DFT results

La-Rh compound La2Rh (R-3m, #166)
functional: PET-OMat-S (machine-learned potential)
formation enthalpy: -0.55 eV atom⁻¹

vanadium tantalum niobium carbide VTa2NbC4 (I-4m2, #119), neutral missing C atom (next to 1 Nb, 3 Ta and 2 V), cell size N_atoms = 32
functional: r2SCAN
average displacement of first-nearest-neighbor atoms away from the defect site: 0.085 Å
maximum change in position of a host atom: 0.115 Å

Ag-Au-Sn compound AgAu3Sn (C2/c, #15), neutral Au-on-Sn antisite defect, cell size N_atoms = 30
functional: r2SCAN
remark: doubtful: this method may have relaxed the cell to another structure than the given one
density of states N(E) averaged over approximately EF ± 0.4 eV: 0.288 states/eV per atom

RbCrI3 (C2/m), (100) surface, 20.4 Å film
functional: PBEsol
largest atomic spin magnetic moment: 3.731 μB

cobalt nickel sulfide Co3NiS8 (C2/m, #12)
functional: rVV10
density of states N(E) averaged over approximately EF ± 0.4 eV: 0.711 states/eV per atom

barium strontium indium oxide BaSrIn4O8 (Pm, #6)
functional: HSE06
median energy of optical transitions: 10.27 eV
energy relative to the composition-weighted average of BaIn2O4 and SrIn2O4 in their P21/m forms: 5.663 meV atom⁻¹

Rh-Ni-Al compound Rh2NiAl (P4/mmm, #123), neutral N in an interstitial position, 32-atom supercell, referenced to the pure elements
functional: PBEsol
defect formation energy: 1.08 eV

lithium gallium oxide LiGaO2 (I-42d, #122), (110) slab, slab thickness = 7.9 Å
functional: HSE06
computed smallest direct gap: 4.375 eV
measured: bulk LiGaO2 (Pna21): band gap 5.6 eV (powder, optical band gap)

La-Ni-Zn compound LaNi2Zn5, thin film exposing the (010) face, ~7 Å thick, indexed on the ordered crystal's axes, outermost Zn replaced by Mg
functional: optB88-vdW
work function Φ: 3.20 eV

RhLaAsF(101) (P4/nmm, #129), slab thickness = 10.9 Å
functional: PBEsol+DMFT
largest persistent d-electron local moment in the paramagnet: 0.069 μB
instantaneous d-shell moment (maximum over sites): 1.216 μB
quasiparticle mass renormalisation: 1.065

ScFe6Ge6 (P6/mmm)
functional: PBEsol
remark: not the ground state
volume: 12.9 Å³/atom
measured: volume 13.66 Å³/atom (diffraction)

AlYCO(11-20) (R-3m, #166), slab thickness = 5.2 Å
functional: N12
computed smallest direct gap: 0.330 eV

hafnium nickel phosphide HfNi4P2 (P4_2/mnm, #136), (001) slab, slab thickness = 5.3 Å
functional: MACE-MPA-0 (machine-learned potential)
surface energy γ: 1.96 J m-2

Mo4Al3 (I4/mmm), Pb substituting for Al (next to 8 Al and 6 Mo), 1 in 15
functional: HSE06
ΔE_sub: 1.97 eV

CeTeCl (P4/nmm), (100) surface, 4.4 Å film
functional: PBEsol
average nearest-neighbor distance ⟨dNN⟩: 2.963 Å
z_max − z_min of the slab's atomic positions: 3.372 Å
shortest interatomic contact: 2.907 Å

cadmium tin sulfide Cd3SnS4 (P4/mmm, #123), neutral missing S atom (next to 5 Cd and 1 Sn), cell size N_atoms = 32
functional: LDA
density of states N(E) averaged over approximately EF ± 0.4 eV: 0.155 states/eV per atom

tantalum sulfide Ta5S8, W on the Ta site (site 1 of 3) in a sheet, sublattice concentration 1/10
functional: r2SCAN
ΔE_sub: 1.46 eV

Al2InAs2Sb (P3m1, #156)
functional: HSEsol
computed HOMO-LUMO gap: 0.078 eV

Ti-Ru-Pt-Al compound TiRuPtAl (P4mm, #99)
functional: PET-OMat-S (machine-learned potential)
Voigt–Reuss–Hill shear modulus: 78.06 GPa
Young's modulus E in the Hill approximation: 206.7 GPa
elastic stiffness constant C11: 265.4 GPa
elastic stiffness constant C12: 173.8 GPa
elastic stiffness constant C13: 138.9 GPa
elastic stiffness constant C33: 327.5 GPa

Ti2CrCN2 (I4mm), neutral N interstitial, 30-atom cell
functional: PBEsol+DMFT
remark: not the ground state
largest persistent d-electron local moment in the paramagnet: 2.235 μB
instantaneous d-shell moment (maximum over sites): 2.683 μB

MnSr2O3F (P4/nmm, #129)
functional: r2SCAN
remark: not the ground state
density of states N(E) averaged over approximately EF ± 0.4 eV: 0.136 states/eV per atom
spin polarization near EF: 100 %
largest atomic spin magnetic moment: 3.373 μB

Sc-Ta-Co compound Sc2TaCo3 (P4/mmm, #123)
functional: PBEsol
speed of sound (shear waves, polycrystal): 2.604 km/s
Debye temperature from elastic constants: 355.8 K

VLiSi2O6 clinopyroxene(001) (C2/c, #15), slab thickness = 9.9 Å
functional: r2SCAN
largest atomic spin magnetic moment: 1.598 μB

lanthanum gallium selenide LaGaSe2 (Cmcm, #63), (110) slab, slab thickness = 8.2 Å
functional: r2SCAN+rVV10
remark: doubtful: it includes the strain energy of another functional's geometry
surface energy γ: 0.67 J m-2

hafnium zirconium tantalum sulfide HfZrTaS6 (P312, #149), neutral Zr self-interstitial, cell size N_atoms = 27
functional: r2SCAN+D3(BJ)
maximum change in position of a host atom: 0.091 Å

SiO2 (I-42d, #122)
functional: r2SCAN
a: 4.947 Å
length of lattice vector c: 7.314 Å
measured: a = 5.07, c = 7.17 Å (β-cristobalite)

Ni2Nb2GeSi (Pmc2_1, #26)
functional: OFR2
remark: doubtful: it includes the strain energy of another functional's geometry
formation enthalpy: -0.63 eV atom⁻¹

francium potassium bromide Fr3KBr4 (Cmmm, #65)
functional: LDA
computed VBM–CBM gap: 3.43 eV

nickel niobium phosphide NiNbP2 (P6_3/mmc, #194), (10-10) slab, slab thickness = 11.6 Å
functional: PBEsol
surface energy γ: 2.07 J m-2

In5N2P2Sb (I-4m2, #119)
functional: r2SCAN
remark: doubtful: it includes the strain energy of another functional's geometry
formation enthalpy: -0.03 eV atom⁻¹

BaAu2Ga2 (I4/mmm)
functional: PBEsol
density of states N(E) averaged over approximately EF ± 0.2 eV: 0.570 states/eV per atom
Voigt–Reuss–Hill shear modulus: 19.39 GPa
Young's modulus E in the Hill approximation: 53.34 GPa
elastic stiffness constant C11: 113.6 GPa
elastic stiffness constant C12: 39.64 GPa
elastic stiffness constant C13: 61.88 GPa

TiAuAl (Cmcm)
functional: r2SCAN
volume: 16.2 Å³/atom